When Ni2MnTe3 (space group Pmmn) is calculated with r2SCAN+rVV10, the exfoliation energy normalised by in-plane area is 27.3 meV/Å^2 and the exfoliation energy without dispersion correction is 10.22 meV/Å^2.
When Li24RuNb7O28 (space group P1) is calculated with r2SCAN meta-GGA, the shear modulus μ is 63 GPa and the tensile modulus is 158 GPa.
We ran r2SCAN meta-GGA on Fe3PtSb8 (space group P2/m) (remark: the magnetic order is undecided) and found that its total magnetic moment per atom is 0.00 μ_B/atom.
When Ag3InF7 (space group C2/c) is calculated with HSE06 hybrid DFT, the calculated energy band gap is 1.66 eV.
We ran r2SCAN+rVV10 on Ag7Cd6 (space group R-3m) and found that its total magnetic moment per atom is 0.00 μ_B/atom.
We ran r2SCAN+rVV10 on PdAu7 (space group Fm-3m) and found that its atomic volume is 16.9 Å³ per atom.
When PdAl6 (space group Cmcm) is calculated with r2SCAN meta-GGA, the total magnetic moment per atom is 0.00 μ_B/atom.
When kesterite Ag2ZnGeS4 (space group I-4) is calculated with r2SCAN meta-GGA, the calculated direct gap E_g^dir is 1.43 eV. When Ag2ZnGeS4 (tetragonal, I-42m) is measured, the band gap is 2.5 eV.
We ran r2SCAN+DMFT at 600 K with a fixed double counting on CoNiSi (space group Pnma) (double counting: fixed, kelvin: 600) and found that its percentage of magnetic-ion-derived states at the poorer edge of the DMFT gap E_g, reported as 0 if E_g is zero or set by a wide band is 0.00 %.
We ran r2SCAN+rVV10 on RbBiO2 (space group C2/c) and found that its atomic volume is 20.5 Å³ per atom.
We ran r2SCAN meta-GGA on Co2N (space group Pnnm) and found that its shear modulus μ is 98 GPa and its tensile modulus is 252 GPa.
We ran r2SCAN+U+rVV10 on a (211) slab of VMo2O6 (space group P42/mnm) and found that its work function φ is 5.22 eV.
We ran r2SCAN+rVV10 on LiRh (space group P-6m2) and found that its calculated energy band gap is 0.00 eV. Experiment gives it a band gap of 0 eV (a metal, no gap).
We ran r2SCAN+U on Na3Cu2FeO6 (space group C2/m) and found that its shear modulus μ is 79 GPa.
We ran r2SCAN meta-GGA on Mn5Co3 (space group P4/mmm) and found that its site magnetic moment (max.) is 3.47 μB, its J_s is 1.60 T and its abs(P(E_F)) is 64 %.
We ran r2SCAN meta-GGA on the (100) surface of Sc11Ir4 (space group Fm-3m) and found that its surface energy per unit area is 1.62 J/m².
When Hf2CoAs (space group P21/m) is calculated with r2SCAN meta-GGA, the heat of formation is -0.76 eV per atom.
We ran DFT (PBEsol) on the (100) surface of Mo5C2 (space group C2/c) and found that its surface energy per unit area is 2.72 J/m².
We ran r2SCAN meta-GGA on Ag2CdGeS4 (space group I-4) (elements: metals) and found that its E_form of the lowest-energy stoichiometric antisite pair is 0.25 eV.
We ran r2SCAN meta-GGA on a (111) slab of Sc2PdCu (space group P4/mmm) and found that its surface energy per unit area is 1.46 J/m².
We ran HSE06 hybrid DFT on wurtzite-derived cadmium germanium nitride and found that its calculated direct gap E_g^dir is 2.31 eV and its calculated band gap with SOC is 2.31 eV.
We ran r2SCAN meta-GGA on RuNb8Mo3O32 (space group P1) and found that its shear modulus μ is 54 GPa and its tensile modulus is 143 GPa.
When CdIn4P4Se (space group R3m) is calculated with r2SCAN+rVV10, the D_calc is 4.94 g cm⁻³, the E_hull (compound itself excluded from the hull) is 11 meV/atom and the cohesive energy is 3.29 eV per atom.
When a (10-1) slab of Hf4VO8 (space group C2/m) is calculated with r2SCAN+U+rVV10, the surface energy per unit area is 0.62 J/m².